{"compound": "CsRbNbCl4Br2", "space_group": "I-4m2", "method": "GGA-PBEsol", "average volume per atom [A^3/atom]": 29.9}
{"compound": "trigonal ordered Zn₀.₅Hg₀.₅S₀.₅Se₀.₅", "space_group": "No. 156", "system": "-4.5% biaxial strain parallel to (10-10), zero out-of-plane strain", "method": "Stillinger-Weber (force field)", "lowest optical phonon frequency at Γ (imaginary shown as negative) [1/cm]": 67.73}
{"compound": "tetragonal Ca₅Au₄Ga", "space_group": "No. 123", "system": "with the lattice vectors of Ca₅Au₄Mg", "method": "OFR2", "remark": "doubtful", "electronic density of states near the Fermi level (within about 0.2 eV) [states/eV per atom]": 0.702}
{"compound": "tetragonal MnPdGa₂", "space_group": "No. 123", "method": "MS2", "remark": "not the ground state", "average volume per atom [A^3/atom]": 13.7}
{"compound": "trigonal Co₄Pd₃Ni₃", "space_group": "No. 156", "method": "r²SCAN+rVV10", "total magnetic moment per atom [μB/atom]": 1.11}
{"compound": "Ta4AuC2As", "space_group": "P-6m2", "system": "-1.6% biaxial strain in the (0001) plane", "method": "r²SCAN+rVV10", "remark": "doubtful: the average over energy may be far from the value at the Fermi level itself, and can even change the other way", "electronic density of states near the Fermi level (within about 0.2 eV) [states/eV per atom]": 0.395}
{"compound": "Nb5Te2", "space_group": "I4/mmm", "system": "-2% biaxial strain in the (001) plane", "method": "vdW-DF-cx", "calculated band gap [eV]": 0.00}
{"compound": "monoclinic MnPdSeS₃", "space_group": "No. 8", "system": "+1.6% uniaxial deformation along [010], cell otherwise fixed", "method": "rev-vdW-DF2", "total magnetic moment per atom [μB/atom]": 0.44}
{"compound": "tetragonal ordered Ta₀.₅Nb₀.₅Co₂Mo", "space_group": "No. 115", "method": "PET-OMat-S (machine-learned potential)", "average volume per atom [A^3/atom]": 13.7}
{"compound": "triclinic C₄H₅NO₄Se", "space_group": "No. 2", "method": "rVV10", "cell length a [Å]": 6.589, "unit cell dimension b [Å]": 7.482, "lattice constant c [Å]": 7.523, "density [g/cm3]": 2.213, "mean nearest-neighbour distance [Å]": 1.253, "shortest O nearest-neighbour distance [Å]": 1.248}
{"compound": "rock-salt HgS", "space_group": "No. 225", "method": "MGGAC", "electronic density of states near the Fermi level (within about 0.2 eV) [states/eV per atom]": 0.330, "mean Fermi velocity ⟨vF⟩ [10⁵ m/s]": 4.031}
{"compound": "tetragonal ordered Mg₀.₅Zn₀.₅S₀.₂₅Se₀.₇₅", "space_group": "No. 113", "method": "B3PW91", "reflectance at 589 nm [%]": 15.18, "refractive index at 589 nm": 2.277, "extinction coefficient k at 589 nm": 0.000, "refractive index at 193 nm": 3.145, "extinction coefficient k at 193 nm": 1.371}
{"compound": "tetragonal TiGeO₄", "space_group": "No. 113", "method": "GGA-PBEsol", "average volume per atom [A^3/atom]": 9.9}
{"compound": "tetragonal RuCo₂PdNi₄", "space_group": "No. 115", "method": "SevenNet-l3i5 (machine-learned potential)", "average volume per atom [A^3/atom]": 11.8}
{"compound": "chalcostibite CuSbS2", "space_group": "Pnma", "system": "-3.6% uniaxial strain along [010], other dimensions held", "measured": "unstrained CuSbS2 (Pnma): smallest direct gap = 1.6 eV (300 K, optical absorption)", "method": "M06-2X", "calculated Eg (direct) [eV]": 4.468}
{"compound": "triple perovskite Ba₃NiNb₂O₉", "system": "uniaxial strain ε = -2.25% along [11-20]", "measured": "unstrained Ba3NiNb2O9 (P-3m1): saturation moment per atom = 0.1467 μB (polycrystal, in a saturating field, 1.4 K, high-field DC magnetization)", "method": "LC-ωPBE", "total magnetic moment per atom [μB/atom]": 0.13}
{"compound": "InAlPAs", "space_group": "Pmm2", "system": "+1.5% uniaxial strain along [001]", "method": "GGA-PBEsol", "calculated band gap [eV]": 0.96}
{"compound": "Sc6AlGaO", "space_group": "P42/mmc", "method": "DFT-LDA", "remark": "doubtful: it includes the strain energy of another functional's geometry", "ΔEf [eV atom⁻¹]": -1.07}
{"compound": "monoclinic VCuTe₂", "space_group": "No. 11", "system": "all spins aligned parallel", "method": "DFT-LDA", "max. atomic spin moment ms [μB]": 1.662}
{"compound": "rhombohedral Ga₅Al₂As₅Sb₂", "space_group": "No. 160", "method": "r²SCAN", "ΔEf [eV atom⁻¹]": -0.39}
{"compound": "monoclinic AuCl₃", "space_group": "No. 14", "system": "at 4 GPa", "method": "GW (G0W0 from r²SCAN)", "calculated band gap [eV]": 2.73}
{"compound": "orthorhombic BaCaPb", "space_group": "No. 62", "system": "at 1 GPa", "method": "r²SCAN", "calculated Eg (direct) [eV]": 0.523}
{"compound": "tetragonal MoCrPt₆", "space_group": "No. 123", "method": "SevenNet-l3i5 (machine-learned potential)", "polycrystalline shear modulus in the Voigt-Reuss-Hill approximation [GPa]": 74.65, "Young's modulus (Voigt–Reuss–Hill average) [GPa]": 201.5, "C11 [GPa]": 290.5, "C12 [GPa]": 193.2, "C13 [GPa]": 187.6, "C33 [GPa]": 289.3}
{"compound": "PbSnTe2", "space_group": "P4/mmm", "method": "N12-SX", "calculated band gap [eV]": 0.39}
{"compound": "orthorhombic Ca₃LaTe₄", "space_group": "No. 65", "method": "HSE", "electronic density of states near the Fermi level (within about 0.2 eV) [states/eV per atom]": 0.257}
{"compound": "rhombohedral Co₃Ni", "space_group": "No. 166", "method": "GGA-PBEsol", "cell length a [Å]": 2.447, "lattice constant c [Å]": 24.05, "density [g/cm3]": 9.404, "mean nearest-neighbour distance [Å]": 2.444, "shortest Co nearest-neighbour distance [Å]": 2.443, "distance from Co to its farthest first-shell neighbor [Å]": 2.461}
{"compound": "tetragonal AuAlTi₂O₆", "space_group": "No. 123", "system": "at 9 GPa", "method": "GGA-PBEsol", "remark": "doubtful: the average over energy may be far from the value at the Fermi level itself, and can even change the other way", "electronic density of states near the Fermi level (within about 0.2 eV) [states/eV per atom]": 0.212}
{"compound": "rhombohedral LiAuCl₂", "space_group": "No. 166", "method": "HSE", "electron effective mass m* [m0]": 0.58}
{"compound": "Mn4AuSn5", "space_group": "P4/mmm", "method": "GGA-PBEsol", "average volume per atom [A^3/atom]": 17.7}
{"compound": "cubic MgMnRh₂", "space_group": "No. 225", "system": "with the lattice vectors of MgTaRh₂", "method": "r²SCAN", "Debye characteristic temperature from elastic data [K]": 357.9}
{"compound": "NiAuSn", "space_group": "F-43m", "method": "SevenNet-0 (machine-learned potential)", "average volume per atom [A^3/atom]": 19.9}
{"compound": "tetragonal La₂InO₂", "space_group": "No. 139", "system": "under biaxial strain of -0.8% in the (001) plane", "method": "GGA-PBEsol", "average volume per atom [A^3/atom]": 23.0}